Pt2Cu3 intermetallic [I4/mmm, no. 139] | BEEF-vdW | volume: 13.8 Å^3/atom
copper aluminate [Fd-3m, no. 227], +0.5% uniaxial strain along [111] | PBEsol | volume: 9.4 Å^3/atom [measured: unstrained CuAl2O4 (Fd-3m): volume 9.40 Å³/atom (diffraction)]
barium silver gold oxide Ba4AgAuO6 [Cmcm, no. 63] | r2SCAN | volume: 18.3 Å^3/atom [measured: volume 18.22 Å³/atom (diffraction)]
niobium cadmium iodide NbCdI4 [C2/m, no. 12] | rev-vdW-DF2 | volume: 33.6 Å^3/atom
NbLi7 intermetallic [Fm-3m, no. 225] | PET-OMat-S (machine-learned potential) | volume: 18.8 Å^3/atom
C4H12Br4CuN2 [C2/c] | rVV10 | volume: 12.2 Å^3/atom
magnesium vanadium fluoride MgVF6 [C2/m, no. 12], C2/m order with 100% unlike pairs | r2SCAN | volume: 13.0 Å^3/atom
lanthanum indium bismuth selenide LaIn2BiSe4 [P2/m, no. 10], +1.2% biaxial strain in the (010) plane | MACE-MPA-0 (machine-learned potential) | volume: 32.0 Å^3/atom
tantalum nickel silicide Ta2NiSi2 [P4/mbm, no. 127] | PET-OMat-S (machine-learned potential) | volume: 14.4 Å^3/atom
Be3Zn3SeTe5 [P3m1] | HSE06 | volume: 24.6 Å^3/atom
Fe5Pt4Ni intermetallic [P4/mmm, no. 123], -1.5% uniaxial strain along [001] | PBEsol | volume: 12.9 Å^3/atom
C6H5FN2O2 [P21/c, no. 14] | rVV10 | volume: 9.4 Å^3/atom [measured: volume 9.74 Å³/atom (120 K, diffraction)]
Y3GaO6 [Cmc21], +1.6% uniaxial strain along [100] | r2SCAN | volume: 13.4 Å^3/atom
ordered In0.6Al0.2Ga0.2P0.4As0.6 [Pm, no. 6], -0.8% uniaxial strain along [001] | PET-OMAD-S (machine-learned potential) | volume: 24.8 Å^3/atom
TaMo2Si2C5 [P3m1, no. 156] | LDA | volume: 11.8 Å^3/atom
AuSn2Bi [R-3m] | r2SCAN | volume: 28.5 Å^3/atom
In2Ti2O7 [C2/m], -2% biaxial strain in the (001) plane | r2SCAN | volume: 13.5 Å^3/atom
hafnium zirconium carbide Hf2Zr7C6 [P1, no. 1] | r2SCAN | volume: 15.5 Å^3/atom
hcp iron [P63/mmc, no. 194] | PBEsol | volume: 9.8 Å^3/atom [measured: Fe (Im-3m): volume 11.77 Å³/atom (300 K, diffraction)]
Zr5Ru4Co intermetallic [P4/mmm, no. 123], at 12 GPa | PET-MAD-S 1.6 (machine-learned potential) | volume: 15.9 Å^3/atom
lead zinc sulfide Pb3Zn2S5 [I4/mmm, no. 139] | r2SCAN+rVV10 | volume: 22.8 Å^3/atom
scandium bismuth selenide Sc2BiSe [Pmmn, no. 59] | HSE06 | volume: 23.4 Å^3/atom
zirconium germanate [I41/amd, no. 141] | SCAN+rVV10 | volume: 11.7 Å^3/atom [measured: ZrGeO4 (I41/a): volume 10.41 Å³/atom (diffraction)]
zinc blende manganese mononitride [F-43m, no. 216] | r2SCAN | volume: 9.5 Å^3/atom
Y2ScZn6Al6 intermetallic [Fmmm, no. 69], +2.4% uniaxial strain along [001] | PET-OMat-S (machine-learned potential) | volume: 18.4 Å^3/atom
Li4Cu3 [I4/mmm] | HSE06 | volume: 14.5 Å^3/atom
zirconium telluride Zr5Te4 [I4/m, no. 87], +0.8% biaxial strain in the (001) plane | SevenNet-0 (machine-learned potential) | volume: 25.9 Å^3/atom [measured: unstrained Zr5Te4 (I4/m): volume 24.74 Å³/atom (293 K, diffraction)]
CH5NS2 [Pc, no. 7], at 4 GPa | r2SCAN+D3(BJ) | volume: 10.6 Å^3/atom
NbPtS2Te2 [P2/m, no. 10] | rev-vdW-DF2 | volume: 22.1 Å^3/atom
Y5LiIn4 [P4/mmm], at 2 GPa | r2SCAN | volume: 25.3 Å^3/atom
C4H4GaI3N2 [P-1, no. 2] | LDA | volume: 17.9 Å^3/atom [measured: volume 19.56 Å³/atom (123 K, diffraction)]
scandium tantalum cobalt silicide ScTaCoSi2 [C2/m, no. 12], -1% biaxial strain in the (010) plane | MACE-MPA-0 (machine-learned potential) | volume: 14.7 Å^3/atom